Simulation summary

Crystal & Space group & Case & expt. & Theory & Result \\
\hline
gallium nitride (GaN) & - & - & band gap = 3.4 eV (wurtzite, at Γ) & HSE06 hybrid DFT & computed smallest direct gap 2.942 eV \\
Pb2ZnN2 & I4/mmm & - & - & DFT (PBE) & volume 18.9 Å^3/atom \\
GeSe & - & ultrathin sheet, +1.6% uniaxial strain along the shortest lattice vector & - & SevenNet-0 (machine-learned potential) & strain energy E$_s$ 0.500 meV/atom; in-plane uniaxial stress (+ tensile, − compressive) 0.250 N/m \\
AlB2-type B$_2$Sc & - & - & bulk modulus = 196 GPa (powder, high-pressure X-ray diffraction) & DFT (PBEsol) & bulk modulus B 201 GPa \\